Task: estimate the MACE-MPA-0 (machine-learned potential) result for tetragonal RbLi2CuS2 (I4/mmm, tetragonal).
Answer: volume 23 Å³/atom

Q: What does PBEsol give for cubic MgLa2Al (Fm-3m, cubic)?
A: The volume is 28 Å³/atom.

Q: What does r²SCAN give for Ta2NbOs3Rh6 (C2/m)?
A: The volume is 15 Å³/atom.

Q: What does optB86b-vdW give for orthorhombic RuZn3 (Pmmm, orthorhombic)?
A: The volume is 14 Å³/atom.
Experiment gives RuZn3 (I4/mmm) a volume of 13.80 Å³/atom (293 K, diffraction).